Computed values

Compound & Space group & Case & Method & Remark & Result & measured \\
\hline
CoFe & Cmm2 & (010) biaxial strain, ε = +4.5% & r²SCAN & doubtful: it includes the strain energy of another functional's geometry & strain energy per atom 21.07 meV/atom & - \\
GdPt$_2$AgZn$_2$ & Imm2 & (001) biaxial strain, ε = -1.2% & GGA-PBE & - & distance from zinc to the furthest atom in its first coordination sphere 3.209 Å; (001) out-of-plane strain 1.206 % & - \\
MnGe3SSe3 & Pm & - & rev-vdW-DF2 & - & mass density 5.251 g/cc; average nearest-neighbor distance 2.617 Å; unit-cell parameter a 3.969 Å; cell parameter along the b axis 3.894 Å; c-axis lattice parameter 11.09 Å; cell angle beta (conventional cell) 91.16 ° & - \\
ScIn$_2$GaO$_6$ & P$\bar{6}$m2 & P = 8 GPa & GGA-PBE & - & unit-cell parameter a 3.381 Å; c-axis lattice parameter 12.19 Å; mass density 6.058 g/cc; average nearest-neighbor distance 2.027 Å; minimum first-shell distance around In 2.198 Å; distance from indium to the furthest atom in its first coordination sphere 2.215 Å & - \\
ordered Ge$_{0.5}$Sn$_{2.5}$N$_4$ & F$\bar{4}$3m & - & SCAN & - & computed direct band gap 0.691 eV & - \\
Li$_8$GeO$_6$ & R$\bar{3}$ & (0001) biaxial strain, ε = +0.8% & GLLB-SC & doubtful & directional harmonic mean hole mass ⟨1/m$_h$*⟩⁻¹ 1.664 m₀ & - \\
MnFe2Co2Ni7 & Pmmm & - & WC & - & DOS within ~0.4 eV of E$_F$ 0.905 states/eV per atom; spin polarisation in the vicinity of the Fermi level -31.67 %; maximum site-projected spin moment 3.113 μ_B & - \\
ordered Sn$_{0.1}$Si$_{0.4}$Ge$_{0.5}$ & I$\bar{4}$m2 & (001) biaxial strain, ε = -2.4% & GGA-PBE & - & unit-cell parameter a 3.945 Å; c-axis lattice parameter 29.11 Å; mass density 4.356 g/cc; average nearest-neighbor distance 2.432 Å; minimum first-shell distance around Ge 2.407 Å; distance from germanium to the furthest atom in its first coordination sphere 2.597 Å & - \\
CuAu-I ordered In$_{0.5}$Ga$_{0.5}$As & - & - & PBE+rVV10L & doubtful: it includes the strain energy of another functional's geometry & relative energy E$_{rel}$ (reference: Amm2 structure) 3.18 meV/atom & - \\
WMoN2 & Pmm2 & +4.5% biaxial strain in the (010) plane & r²SCAN & doubtful: it includes the strain energy of another functional's geometry & strain energy per atom 95.47 meV/atom & - \\
C14 YMg2 & P63/mmc & - & SevenNet-0 (machine-learned potential) & - & heat of formation -0.1 eV atom⁻¹ & formation enthalpy = -42.61 kJ/mol (calorimetry) \\
lead(II) sulfide & P6$_3$/mmc & starting from the NiAs-type structure & rev-vdW-DF2 & - & modulus of rigidity (Hill average) 25.79 GPa; VRH Young's modulus 66.84 GPa; total energy with respect to the NaCl-type structure 65.45 meV/atom; VRH Poisson's ratio 0.296; longitudinal wave velocity of the polycrystalline aggregate 3.463 km s⁻¹; polycrystalline transverse sound velocity 1.865 km s⁻¹ & PbS (Fm-3m): longitudinal speed of sound = 3.75 km/s (298 K), transverse speed of sound = 1900 m/s (300 K, ultrasonic pulse-echo); PbS (cubic, Fm-3m): Young's modulus = 84 GPa (polycrystal, 293 K); PbS (galena, Fm-3m): shear modulus = 32.6 GPa (293 K), Poisson's ratio = 0.28 (isotropic mean value for mineral) \\
Fe$_6$TeSe$_5$ & R3 & P = 4 GPa & PET-OMat-S (machine-learned potential) & doubtful: it relaxed to a cell whose proportions differ from the given one's by over 8% & mean atomic volume 15 Å³/atom & - \\
monoclinic zirconium dioxide & - & (010) biaxial strain, ε = -1.6% & rigid-ion Morse (force field) & - & mean atomic volume 12 Å³/atom & unstrained ZrO2 (P21/c): volume = 11.70 Å³/atom (diffraction) \\
sodium hexafluoroindate & Fm$\bar{3}$m & P = 10 GPa & GGA-PBEsol & - & mean atomic volume 13 Å³/atom & - \\
SiZrCN & P4/mmm & - & AM05 & - & heat of formation -0.4 eV atom⁻¹ & - \\
In$_3$Al$_2$As$_4$P & R3m & - & PBE+D3 & - & heat of formation -0.3 eV atom⁻¹ & - \\
2H-CuGaO2 & P63/mmc & - & rVV10 & - & mean atomic volume 12 Å³/atom & CuGaO2 (R-3m): volume = 11.32 Å³/atom (diffraction) \\
WTiO$_4$ & I$\bar{4}$m2 & biaxially strained by +3% in the (001) plane, cell otherwise fixed & r²SCAN & - & average nearest-neighbor distance 2.017 Å; minimum first-shell distance around Ti 2.019 Å; distance from titanium to the furthest atom in its first coordination sphere 2.077 Å & - \\
TlIn$_3$PAs$_3$ & Amm2 & - & GGA-PBE & - & mean atomic volume 29 Å³/atom & - \\
elemental silver & - & - & GGA-PBE & - & compression modulus 91 GPa & bulk modulus = 105 GPa \\
tetragonal BTO & P4mm & (001) biaxial strain, ε = -2% & rigid-ion Morse (force field) & doubtful & mean atomic volume 13 Å³/atom & unstrained BaTiO3 (P4mm): volume = 12.81 Å³/atom (298 K, diffraction) \\
indium(I) iodide & - & two-dimensional crystal & r²SCAN & - & electron affinity χ 2.5 eV & - \\
MnTiS2Br2 & Pmm2 & - & rev-vdW-DF2 & - & DOS within ~0.2 eV of E$_F$ 0.625 states/eV per atom; spin polarisation in the vicinity of the Fermi level -7.94 %; maximum site-projected spin moment 3.663 μ_B & - \\